How well do first-principles methods describe C7H7NO6Zn (C2/c)?

Volume. In the lab it is 9.58 Å³/atom (296 K, diffraction). Calculations give 9.11 Å³/atom with r2SCAN+rVV10.